Compound & Symmetry & Case & Theory & Result & expt. \\
\hline
ordered Ge$_{0.25}$Si$_{0.75}$O$_2$ & Cmmm & - & PBEsol & a 5.988 Å; b-axis lattice constant 6.034 Å; unit cell dimension c 5.466 Å & - \\
B-Ta$_2$O$_5$ & C2/c & - & PBEsol & a 12.84 Å; b-axis lattice constant 4.872 Å; unit cell dimension c 5.528 Å; conventional-cell β 103.7 degrees & a = 12.785, b = 4.854, c = 5.528 Å (X-ray powder diffraction, on the paper's own axes) \\
NiSi & Pmmn & - & r2SCAN & a 2.990 Å; b-axis lattice constant 3.251 Å; unit cell dimension c 4.663 Å; calculated density 6.358 g cm⁻³; avg. NN distance r$_{NN}$ 2.330 Å; shortest interatomic distance d$_{min}$ 2.330 Å & a = 3.027 Å (powder XRD, on the paper's own axes); NiSi (orthorhombic, Pnma): density 5.92 g/cm³ (theoretical density) \\
Hf$_2$SnTe$_6$ & P-3m1 & Bi$_\text{Sn}$, substitution level 1/4 & PBE+D3(BJ) & a 3.953 Å; unit cell dimension c 19.82 Å; average distance from the dopant site to its 6 nearest neighbors 3.037 Å; relative variation of the volume per atom 0.355 % & - \\
ScInAl$_2$N$_4$ & I-4 & Cd$_\text{Al}$ (site 1 of 2), -1% equibiaxial strain parallel to (001), Cd doping level 12.5% & PBEsol & a 4.640 Å; unit cell dimension c 9.427 Å; average distance from the dopant site to its 4 nearest neighbors 2.204 Å; relative variation of the volume per atom 2.479 % & - \\
CaCl2-type CaBr2 & Pnnm & - & PBEsol & a 6.506 Å; b-axis lattice constant 6.851 Å; unit cell dimension c 4.301 Å & a = 6.584, b = 6.871, c = 4.342 Å (diffraction, on the paper's own axes) \\
α-TiPt & - & - & r2SCAN & a 4.606 Å; b-axis lattice constant 2.764 Å; unit cell dimension c 4.855 Å & a = 4.59 Å (powder, X-ray diffraction, on the paper's own axes) \\
Bi4Sb2Te9 & C2/m & - & PBE+D3(BJ) & a 20.27 Å; b-axis lattice constant 4.346 Å; unit cell dimension c 14.21 Å; calculated density 7.491 g cm⁻³; avg. NN distance r$_{NN}$ 3.063 Å; conventional-cell β 127.9 degrees & - \\
TiGeSi & F222 & - & PBE & a 4.940 Å; b-axis lattice constant 8.462 Å; unit cell dimension c 8.705 Å; calculated density 5.424 g cm⁻³; avg. NN distance r$_{NN}$ 2.599 Å; shortest interatomic distance d$_{min}$ 2.598 Å & - \\
CoZrP2 & P4/nmm & - & PBE & a 3.596 Å; unit cell dimension c 8.913 Å & - \\
VSnS$_4$ & C2/m & - & PBE+D3(BJ) & a 12.49 Å; b-axis lattice constant 3.449 Å; unit cell dimension c 6.264 Å; calculated density 4.226 g cm⁻³; avg. NN distance r$_{NN}$ 2.407 Å; conventional-cell β 119.8 degrees & - \\
ordered Sc$_{0.75}$Al$_{0.25}$N & Cmmm & C$_\text{N}$ (next to 1 Al and 5 Sc), substitution level 1/16 & r2SCAN & a 6.238 Å; b-axis lattice constant 8.868 Å; unit cell dimension c 3.124 Å; average distance from the dopant site to its 6 nearest neighbors 2.223 Å; relative variation of the volume per atom 0.779 % & - \\
Ga4TeSe2S & P3m1 & Sn substituting for Ga (site 1 of 4), 25% Sn & PBE+D3(BJ) & a 3.800 Å; unit cell dimension c 16.15 Å; average distance from the dopant site to its 4 nearest neighbors 2.798 Å & - \\
GaAl3As4 & Pm & - & PBE & a 7.024 Å; b-axis lattice constant 4.059 Å; unit cell dimension c 13.45 Å & - \\
chalcopyrite AgInS2 & I-42d & - & r2SCAN & a 5.894 Å; unit cell dimension c 11.32 Å & a = 5.829 Å \\
CuAg7O4 & R-3m & - & PBEsol & a 6.918 Å; unit cell dimension c 14.40 Å & - \\
ordered In$_{0.25}$Al$_{0.75}$N & P3m1 & Cd$_\text{In}$, substitution level 1/4 & PBE & a 3.212 Å; unit cell dimension c 10.64 Å; average distance from the dopant site to its 4 nearest neighbors 2.183 Å; relative variation of the volume per atom -0.189 % & - \\
delafossite CuYO2 & R-3m & - & PBEsol & a 3.512 Å; unit cell dimension c 16.91 Å & a = 3.533, c = 17.136 Å (delafossite) \\
TaMoS$_4$ & P-3m1 & Sb$_\text{S}$ (site 1 of 4), substitution level 1/24 & PBE+D3(BJ) & a 3.208 Å; unit cell dimension c 24.33 Å; average distance from the dopant site to its 3 nearest neighbors 2.999 Å; relative variation of the volume per atom 0.214 % & - \\
Ga$_2$AlAs$_3$ & Imm2 & Ge$_\text{As}$ (next to 2 Al and 2 Ga), substitution level 1/15 & PBE & a 4.075 Å; b-axis lattice constant 12.20 Å; unit cell dimension c 5.776 Å; average distance from the dopant site to its 4 nearest neighbors 2.469 Å; relative variation of the volume per atom 0.300 % & - \\
ordered SnS$_{1.25}$Se$_{0.75}$ & R3m & - & r2SCAN & a 7.493 Å; unit cell dimension c 18.53 Å & - \\
Y$_3$In$_2$Al$_3$N$_8$ & Cm & - & PBEsol & a 21.05 Å; b-axis lattice constant 3.204 Å; unit cell dimension c 5.598 Å; calculated density 6.094 g cm⁻³; avg. NN distance r$_{NN}$ 2.170 Å; conventional-cell β 95.81 degrees & - \\
Ge$_4$Si$_3$C$_3$ & Cm & - & PBEsol & a 5.809 Å; b-axis lattice constant 3.353 Å; unit cell dimension c 15.21 Å & - \\
TiSiO$_4$ & Pmc2$_1$ & - & PBEsol & a 5.630 Å; b-axis lattice constant 7.632 Å; unit cell dimension c 5.229 Å; calculated density 2.068 g cm⁻³; avg. NN distance r$_{NN}$ 1.683 Å; mean nearest-neighbour (NN) distance of titanium for a coordination number of 4 1.803 Å & - \\
Sc2AlN3 & P-3m1 & Cd substituting for Al, 1 in 4 & PBEsol & a 3.127 Å; unit cell dimension c 7.531 Å; average distance from the dopant site to its 6 nearest neighbors 2.270 Å; relative variation of the volume per atom 3.845 % & - \\
ordered NiP$_{0.5}$As$_{0.5}$ & C2/m & - & PBEsol & a 11.48 Å; b-axis lattice constant 3.490 Å; unit cell dimension c 6.054 Å & - \\
Li2CoTiO4 & C2/m & - & PBE & a 9.898 Å; b-axis lattice constant 2.942 Å; unit cell dimension c 5.118 Å; calculated density 4.179 g cm⁻³; avg. NN distance r$_{NN}$ 2.027 Å; conventional-cell β 100.1 degrees & - \\
GaSb & I-4m2 & at a (001) biaxial strain of +3% & PBEsol & a 4.452 Å; unit cell dimension c 5.935 Å & - \\
ordered GaSe$_{0.75}$S$_{0.25}$ & P3m1 & Zn$_\text{Ga}$ (site 3 of 4), substitution level 1/16 & PBE+D3(BJ) & a 3.757 Å; unit cell dimension c 15.37 Å; average distance from the dopant site to its 4 nearest neighbors 2.431 Å; relative variation of the volume per atom -1.454 % & - \\
CuPt-ordered Ga$_{0.5}$Al$_{0.5}$As & - & - & PBEsol & a 4.011 Å; unit cell dimension c 19.65 Å & - \\
fcc La & - & - & r2SCAN & a 5.276 Å; calculated density 6.282 g cm⁻³; avg. NN distance r$_{NN}$ 3.731 Å; shortest interatomic distance d$_{min}$ 3.731 Å & a = 5.303 Å (β (ccp)), density 6.19 g/cm³ (ccp, 298 K) \\
CoWP & Pnma & - & PBE & a 5.786 Å; b-axis lattice constant 3.754 Å; unit cell dimension c 6.747 Å; calculated density 12.41 g cm⁻³; avg. NN distance r$_{NN}$ 2.251 Å; shortest interatomic distance d$_{min}$ 2.186 Å & - \\